HfZrGeSiO8 [I-4], +2.25% uniaxial strain along [100]
functional: DFT-PBE
remark: doubtful
effective mass of electrons: 1.53 m0

wurtzite indium nitride [No. 186]
functional: DFT-PBE
remark: without LO-TO splitting
highest Γ-point phonon frequency: 540 cm-1
expt.: InN (F-43m): highest zone-centre phonon = 457 cm⁻¹ (film, Raman scattering)